Calculated properties

| formula | symmetry | system | theory | result | expt. |
|---|---|---|---|---|---|
| hexagonal ordered AgIn<sub>0.5</sub>Ga<sub>0.5</sub>O<sub>2</sub> | P-6m2, #187 | - | PBE+D3(BJ) | computed widest gap near the Fermi level 0.274 eV; computed gap between filled and empty levels 0.274 eV | - |
| Zr2GeSiO8 | I-4 | neutral O vacancy (next to 1 Ge), 24-atom cell | SCAN | computed widest gap near the Fermi level 3.151 eV; computed gap between filled and empty levels 3.151 eV | - |
| triclinic Sb<sub>2</sub>SeTe<sub>2</sub> | P1, #1 | V<sub>Te</sub> (q = 0) center (site 1 of 4), calculated in a cell of 30 atoms | PBE0@PBE | computed widest gap near the Fermi level 1.234 eV; computed gap between filled and empty levels 1.234 eV | undoped Sb2SeTe2 (alloy, R-3m): band gap 0.38 eV (4.2 K, infrared transmission) |
| kyawthuite (bismuth antimonate) | - | V<sub>O</sub> (q = 0) center (3-fold site), calculated in a cell of 36 atoms | HSE06@PBE | computed widest gap near the Fermi level 2.917 eV; computed gap between filled and empty levels 2.917 eV | - |
| AsPS3 | P21/c | neutral S vacancy (site 3 of 3), 40-atom cell | LDA | computed widest gap near the Fermi level 1.296 eV; computed gap between filled and empty levels 1.296 eV | - |
| hexagonal LaAgO<sub>2</sub> | P6<sub>3</sub>/mmc, #194 | La<sub>Ag</sub> (q = 0) center, calculated in a cell of 32 atoms | PBEsol | computed widest gap near the Fermi level 2.018 eV; computed gap between filled and empty levels 0.161 eV | - |
| HfSSe | - | atomically thin sheet | HSE06 | computed widest gap near the Fermi level 1.554 eV; computed gap between filled and empty levels 1.554 eV | - |
| tetragonal YSc<sub>2</sub>InN<sub>4</sub> | I-4m2, #119 | ε<sub>biaxial</sub> = +2.25%, strain plane (001) | PBEsol | computed widest gap near the Fermi level 0.620 eV; computed gap between filled and empty levels 0.620 eV | - |
| GeSiO4 | C2 | Bi substituting for Ge, 1 in 6 | r2SCAN | computed widest gap near the Fermi level 3.227 eV; computed gap between filled and empty levels 0.927 eV | - |
| rhombohedral LuAP | R3c, #161 | Cd<sub>Al</sub> center, with 25% cadmium | PBE0 | computed widest gap near the Fermi level 5.091 eV; computed gap between filled and empty levels 0.000 eV; net spin moment of the cell 1 μB; largest spin moment on one atom 0.140 μB | - |
| tetragonal Li<sub>6</sub>MgCl<sub>8</sub> | I4/mmm, #139 | Na<sub>Li</sub> center, substituted fraction x = 1/12 | HSE06@PBE | computed widest gap near the Fermi level 7.442 eV; computed gap between filled and empty levels 7.442 eV | - |
| monoclinic ordered Si<sub>2.5</sub>Ge<sub>0.5</sub>N<sub>4</sub> | Pm, #6 | C<sub>N</sub> center (site 3 of 8), substituted fraction x = 1/16 | HSE06@PBE | computed widest gap near the Fermi level 2.793 eV; computed gap between filled and empty levels 1.996 eV; net spin moment of the cell 1 μB; largest spin moment on one atom 0.234 μB | - |
| Ti2SiGeO8 | Immm | neutral O vacancy (next to 1 Ge, 1 Si and 1 Ti), 36-atom cell | HSEsol | computed widest gap near the Fermi level 1.860 eV; computed gap between filled and empty levels 1.860 eV | - |
| monoclinic ordered Ga<sub>0.8</sub>Al<sub>0.2</sub>P<sub>0.2</sub>As<sub>0.8</sub> | Cm, #8 | - | PBEsol+D3(BJ) | computed widest gap near the Fermi level 0.851 eV; computed gap between filled and empty levels 0.851 eV | - |
| monoclinic Cs<sub>3</sub>AlO<sub>3</sub> | P2<sub>1</sub>/c, #14 | - | HSE06@PBE | computed widest gap near the Fermi level 4.179 eV; computed gap between filled and empty levels 4.179 eV | - |
| monoclinic zirconia | - | - | LDA | computed widest gap near the Fermi level 3.436 eV; computed gap between filled and empty levels 3.436 eV | band gap 5.5 eV |
| tetragonal ordered InP<sub>0.5</sub>As<sub>0.5</sub> | P-4m2, #115 | As<sub>P</sub> (q = 0) center, calculated in a cell of 32 atoms | HSE06 | computed widest gap near the Fermi level 1.012 eV; computed gap between filled and empty levels 1.012 eV | - |
| trigonal MgCdZnO<sub>3</sub> | P3m1, #156 | - | PBE | computed widest gap near the Fermi level 0.967 eV; computed gap between filled and empty levels 0.967 eV | - |
| rhombohedral ordered GaAl<sub>0.5</sub>In<sub>0.5</sub>O<sub>3</sub> | R3, #146 | In<sub>Ga</sub> (q = 0) center (site 1 of 2), calculated in a cell of 40 atoms | LAK | computed widest gap near the Fermi level 3.615 eV; computed gap between filled and empty levels 3.615 eV | - |
| triclinic BiSb<sub>3</sub>Se<sub>2</sub>Te<sub>4</sub> | P1, #1 | - | HSE06 | computed widest gap near the Fermi level 0.364 eV; computed gap between filled and empty levels 0.364 eV | - |
| GeSi2N4 | R3m | - | r2SCANh | computed widest gap near the Fermi level 3.900 eV; computed gap between filled and empty levels 3.900 eV | - |
| rhombohedral ordered AlP<sub>0.2</sub>As<sub>0.8</sub> | R3m, #160 | In<sub>Al</sub> center (site 1 of 5), substituted fraction x = 1/15 | HSE06@PBE | computed widest gap near the Fermi level 1.981 eV; computed gap between filled and empty levels 1.981 eV | - |
| cubic germanium nitride | I-43d, #220 | V<sub>N</sub> (q = 0) center, calculated in a cell of 28 atoms | RPBE | computed widest gap near the Fermi level 0.923 eV; computed gap between filled and empty levels 0.000 eV | - |
| rhombohedral Ag<sub>2</sub>Nb<sub>4</sub>O<sub>11</sub> | R3c, #161 | Cl<sub>O</sub> center (site 5 of 5), substituted fraction x = 1/22 | r2SCAN+rVV10 | computed widest gap near the Fermi level 2.298 eV; computed gap between filled and empty levels 0.000 eV | undoped Ag2Nb4O11 (R3c): band gap 3.1 eV |